{"compound": "alpha-YC2", "method": "GGA-PBEsol", "room-temperature resistivity [micro-ohm cm]": 12.8, "observed": "resistivity = 30 μΩ cm"}
{"compound": "BaTi2Se4", "space_group": "P2/m", "method": "GGA-PBEsol", "average volume per atom [Å³ per atom]": 24.9}
{"compound": "LiRaF3", "space_group": "Pm-3m, cubic", "method": "an optimally tuned hybrid (PBE-based)", "optimally tuned short-range exact-exchange fraction [%]": 42.6, "⟨r²⟩ − ⟨r⟩² of the Wannier function used for tuning [Å²]": 1.09}
{"compound": "Lu2MgSe4", "space_group": "Fd-3m, cubic", "method": "r2SCAN, of the electrons alone, at long wavelengths", "optical anisotropy Δn": 0.000, "n": 2.389}
{"compound": "Sc16O21", "space_group": "P-1, triclinic", "system": "treated as non-magnetic", "method": "r²SCAN", "formation energy from the elements [eV/atom]": -3.61}
{"compound": "BaBi2Sb", "space_group": "P42/mmc", "method": "r²SCAN", "mass density [g/cm3]": 7.70, "decomposition energy ΔE_d (compound minus competing phases) [meV per atom]": 306, "cohesive energy (E_coh) [eV/atom]": 2.62, "DOS at the Fermi level [per eV per atom]": 0.76}
{"compound": "ordered KTa0.5Nb0.5O3", "space_group": "Cm, monoclinic", "method": "HSE", "calculated electronic band gap [eV]": 3.57, "observed": "KTa0.5Nb0.5O3 (alloy): band gap = 3.6 eV"}
{"compound": "Na2AgSbS3", "space_group": "Cm", "method": "r²SCAN", "ε_∞ (r2SCAN)": 5.28}
{"compound": "RhPtP", "space_group": "F-43m", "method": "GGA-PBEsol", "formation energy from the elements [eV/atom]": -0.59}
{"compound": "Ag2In2SiSe6", "space_group": "Cc, monoclinic", "method": "DD-RSH-CAM with spin-orbit coupling", "offset of the lowest direct gap above the band gap calculated with DD-RSH-CAM [eV]": 0.00}
{"compound": "BaAl3Sn", "space_group": "I4mm, tetragonal", "method": "GGA-PBEsol", "magnetization M [μB per atom]": 0.00}
{"compound": "WO3", "space_group": "R3c, rhombohedral", "method": "r²SCAN", "mass density [g/cm3]": 7.15, "decomposition energy ΔE_d (compound minus competing phases) [meV per atom]": 10, "cohesive energy (E_coh) [eV/atom]": 6.43, "observed": "WO3 (P21/c): cohesive energy = 2439.8 kJ/mol (standard enthalpy of atomisation at 298 K); WO3 (monoclinic, P21/c): density = 7.2 g/cm³"}
{"compound": "Mg2TeI2", "space_group": "R-3m, rhombohedral", "method": "perturbation theory (r2SCAN)", "ion-clamped dielectric constant passed to AMSET": 5.0}
{"compound": "Na2BeF4", "space_group": "Pnma", "method": "r2SCAN+rVV10", "average volume per atom [Å³ per atom]": 11.5, "observed": "volume = 12.49 Å³/atom (diffraction)"}
{"compound": "Pt2TeIBr", "space_group": "Imm2, orthorhombic", "method": "r2SCAN+D4", "magnetization M [μB per atom]": 0.00}
{"compound": "La2Zr3O9", "space_group": "P-1", "method": "r²SCAN", "calculated electronic band gap [eV]": 4.25}